Sb replacing Si in tetragonal SnSiO4 (space group I-4) (substituted fraction x = 1/5) was studied in DFT (PBEsol), where its length of lattice vector a equals 5.361 angstrom, its lattice parameter c equals 7.822 angstrom, its ⟨d_NN⟩ (dopant site, 4-fold coordination) equals 1.957 angstrom and its ΔV/V (per-atom volumes) equals 5.111 %.
Within DFT (r2SCAN), As replacing Se (next to 1 Mg and 3 Zn) in trigonal ZnMgSe2 (space group P3m1) (substituted fraction x = 1/18) is found to have a length of lattice vector a of 4.092 angstrom, a lattice parameter c of 6.771 angstrom, a ⟨d_NN⟩ (dopant site, 4-fold coordination) of 2.492 angstrom and a ΔV/V (per-atom volumes) of 0.092 %.
Within DFT (PBEsol), rock-salt magnesium sulfide is found to have a length of lattice vector a of 5.179 angstrom, a ρ of 2.696 g/cc, a mean nearest-neighbour (NN) spacing of 2.589 angstrom and a mean separation ⟨d⟩ between sulfur and its 6 closest neighbors of 2.589 angstrom. Experiment gives it a = 5.2 Å (298 K, X-ray powder diffraction) and a density of 2.68 g/cm³ (pycnometry).
Within DFT (r2SCAN), hexagonal yttrium oxide (space group P-3m1) is found to have a length of lattice vector a of 3.656 angstrom and a lattice parameter c of 5.848 angstrom.
Nb replacing Zr (15-fold site) in monoclinic PtTiZr2Si4 (space group Pm) (x_Nb = 25%) was studied in DFT (PBE), where its length of lattice vector a equals 5.260 angstrom, its cell parameter along the b axis equals 3.821 angstrom, its lattice parameter c equals 6.486 angstrom, its ⟨d_NN⟩ (dopant site, 15-fold coordination) equals 3.033 angstrom and its ΔV/V (per-atom volumes) equals -1.223 %.
Within DFT (LDA), Bi replacing Sn in rutile tin dioxide (space group P4_2/mnm) (doped at 1 in 8, biaxially strained by +3% in the (001) plane) is found to have a length of lattice vector a of 4.872 angstrom, a ⟨d_NN⟩ (dopant site, 6-fold coordination) of 2.177 angstrom and a ΔV/V (per-atom volumes) of 1.833 %.
Within DFT (r2SCAN), monoclinic ZnMgO2 (space group Cm) is found to have a length of lattice vector a of 5.633 angstrom, a cell parameter along the b axis of 9.757 angstrom and a lattice parameter c of 5.161 angstrom.
Within DFT (PBEsol), trigonal CdSnP2 (cadmium tin phosphide) (space group P3m1) is found to have a length of lattice vector a of 4.151 angstrom, a lattice parameter c of 6.795 angstrom, a ρ of 4.800 g/cc, a mean nearest-neighbour (NN) spacing of 2.503 angstrom and a minimum nearest-neighbour distance of 2.454 angstrom. Experiment gives CdSnP2 (chalcopyrite, I-42d) a density of 4.85 g/cm³ (298 K, X-ray).
P replacing C in tetragonal LaB5C (space group P4mm) (substituted fraction x = 1/4) was studied in DFT (PBE), where its length of lattice vector a equals 4.194 angstrom, its lattice parameter c equals 4.078 angstrom, its ⟨d_NN⟩ (dopant site, 5-fold coordination) equals 1.910 angstrom and its ΔV/V (per-atom volumes) equals 4.591 %.
S substituting for Se (site 4 of 7) in a sheet of Pt4Se7Te (1 in 14) was studied in DFT (PBEsol), where its length of lattice vector a equals 3.751 angstrom, its cell parameter along the b axis equals 6.496 angstrom, its out-of-plane distance between the outermost atoms equals 7.753 angstrom, its ⟨d_NN⟩ (dopant site, 3-fold coordination) equals 2.406 angstrom and its per-atom area change ΔA/A_0 equals -0.708 %.
Within PBE+D3(BJ), InBiPCl (space group R3m) is found to have a length of lattice vector a of 4.068 angstrom, a lattice parameter c of 22.36 angstrom, a ρ of 6.067 g/cc, a mean nearest-neighbour (NN) spacing of 2.866 angstrom and an average interlayer spacing of 7.452 angstrom.
Within DFT (PBEsol), Sn replacing In (site 1 of 2) in triclinic AlGa2In3P6 (space group P1) (substituted fraction x = 1/9) is found to have a length of lattice vector a of 5.670 angstrom, a cell parameter along the b axis of 6.993 angstrom, a lattice parameter c of 8.043 angstrom, a ⟨d_NN⟩ (dopant site, 4-fold coordination) of 2.549 angstrom and a ΔV/V (per-atom volumes) of 0.654 %.
Cu replacing Zn in spinel zinc gallate (substituted fraction x = 1/4) was studied in DFT (PBEsol), where its length of lattice vector a equals 8.338 angstrom, its ⟨d_NN⟩ (dopant site, 4-fold coordination) equals 1.968 angstrom and its ΔV/V (per-atom volumes) equals -0.049 %.
Within PBE+D3(BJ), hexagonal TaAsCl (space group P-6m2) is found to have a length of lattice vector a of 3.087 angstrom and a lattice parameter c of 14.07 angstrom.
tetragonal Ca2BaPAs (space group P4mm) was studied in DFT (PBE), where its length of lattice vector a equals 5.040 angstrom and its lattice parameter c equals 7.222 angstrom.
Within DFT (PBEsol), PdNiSi2 (space group P21/m) is found to have a length of lattice vector a of 5.351 angstrom, a cell parameter along the b axis of 3.389 angstrom, a lattice parameter c of 5.839 angstrom, a ρ of 6.941 g/cc, a mean nearest-neighbour (NN) spacing of 2.327 angstrom and a β (conventional cell) of 90.46 degrees.
orthorhombic Mo3WS8 (space group Pmm2) was studied in PBE+D3(BJ), where its length of lattice vector a equals 3.151 angstrom, its cell parameter along the b axis equals 12.10 angstrom and its lattice parameter c equals 5.458 angstrom.
Within DFT (r2SCAN), cubic CaB6 (calcium hexaboride) (space group Pm-3m) is found to have a length of lattice vector a of 4.138 angstrom, a ρ of 2.459 g/cc, a mean nearest-neighbour (NN) spacing of 1.866 angstrom and a minimum nearest-neighbour distance of 1.669 angstrom. When it is measured, a = 4.152 Å and the density is 2460 kg/m³ (CaB6 type).
Within DFT (PBEsol), Sn replacing As (site 3 of 3) in monoclinic Al2PAs (space group Cm) (x_Sn = 16.7%) is found to have a length of lattice vector a of 20.80 angstrom, a cell parameter along the b axis of 3.929 angstrom, a lattice parameter c of 6.877 angstrom, a ⟨d_NN⟩ (dopant site, 4-fold coordination) of 2.599 angstrom and a ΔV/V (per-atom volumes) of 2.195 %.
CoNiCu (space group P3m1) was studied in DFT (PBEsol), where its length of lattice vector a equals 2.463 angstrom, its lattice parameter c equals 6.101 angstrom, its ρ equals 9.389 g/cc, its mean nearest-neighbour (NN) spacing equals 2.434 angstrom and its minimum nearest-neighbour distance equals 2.420 angstrom.
Within DFT (PBEsol), Rb (space group Im-3m) is found to have a length of lattice vector a of 5.537 angstrom, a ρ of 1.672 g/cc, a mean nearest-neighbour (NN) spacing of 4.795 angstrom and a mean separation ⟨d⟩ between rubidium and its 8 closest neighbors of 4.795 angstrom. In experiments on it, a = 5.705 Å (bcc, 293 K) and the density is 1.52 g/cm³ (bcc).
Within DFT (PBEsol), Be replacing Ga (site 2 of 6) in monoclinic Ga3As2Sb (space group Cm) (x_Be = 8.33%) is found to have a length of lattice vector a of 13.52 angstrom, a cell parameter along the b axis of 4.028 angstrom, a lattice parameter c of 11.63 angstrom, a ⟨d_NN⟩ (dopant site, 4-fold coordination) of 2.323 angstrom and a ΔV/V (per-atom volumes) of -2.710 %.
A sheet of SnSe2 was studied in DFT (LDA), where its length of lattice vector a equals 3.770 angstrom, its mean nearest-neighbour (NN) spacing equals 2.689 angstrom, its out-of-plane distance between the outermost atoms equals 3.157 angstrom and its mean separation ⟨d⟩ between selenium and its 3 closest neighbors equals 2.689 angstrom.
Sn substituting for Si (next to 5 Si, 2 Ta and 3 W) in TaWGeSi3 (space group Amm2) (1 in 18) was studied in DFT (PBEsol), where its length of lattice vector a equals 4.635 angstrom, its cell parameter along the b axis equals 4.633 angstrom, its lattice parameter c equals 8.106 angstrom, its ⟨d_NN⟩ (dopant site, 10-fold coordination) equals 2.761 angstrom and its ΔV/V (per-atom volumes) equals 1.757 %.